First-principles data

- hunchunite (Au2Pb), biaxial ε∥ = +2.4%, (110) plane: PBEsol (remark: without LO-TO splitting) highest-frequency Γ mode without LO–TO splitting 180 cm-1
- Ga2AlN3 (P3m1), P3m1 order with 17% unlike pairs: PBE theoretical minimum vertical band gap 2.426 eV [experimental value: Ga2AlN3 (alloy, P63mc): band gap = 4.09 eV (film, photoluminescence peak)]
- H2Cd2SiO5 (Imm2, #44): revTPSS directionally averaged hole effective mass (harmonic mean) 2.413 m₀
- YNi4Ga8 (I4/mmm, #139): PBE unit-cell edge length a 8.598 Å, c 5.160 Å
- Cu2MnAlO5 (P6_3/mmc, #194): r2SCAN largest atomic spin magnetic moment 3.790 μ_B
- MnAuAl4 (I422), +1.5% uniaxial strain along [001]: PBE atomic volume 16.5 Å^3/atom
- GaInPSb (Pmm2), +2% biaxial strain in the (001) plane: PET-OMAD-S (machine-learned potential) (remark: without LO-TO splitting) highest-frequency Γ mode without LO–TO splitting 291 cm-1
- HfNbO4 (R-3m, #166): PBE atomic volume 10.8 Å^3/atom
- Zr3Ti3In2C2 (P-4m2, #115), biaxial ε∥ = +1.5%, (001) plane: PBE N(E) within ~0.2 eV of EF 0.704 states/eV per atom, E(ε) − E(0) 6.129 meV per atom, avg. in-plane stress (+ = tension) 4.277 GPa
- Ni3Al2 (P4/mmm), +1.5% biaxial strain in the (001) plane: PBEsol unit-cell edge length a 2.922 Å, c 13.56 Å, mass per unit volume 6.602 g/cc, average nearest-neighbor distance 2.459 Å, shortest bond length from Al to its first coordination sphere 2.433 Å, largest Al–ligand distance in the first coordination shell 2.922 Å
- Ti3W9Al4 (C2), -0.8% biaxial strain in the (001) plane: MACE-MPA-0 (machine-learned potential) E(ε) − E(0) 3.156 meV per atom, avg. in-plane stress (+ = tension) -4.119 GPa
- K3TiF7 (P4/mbm): PBEsol atomic volume 15.7 Å^3/atom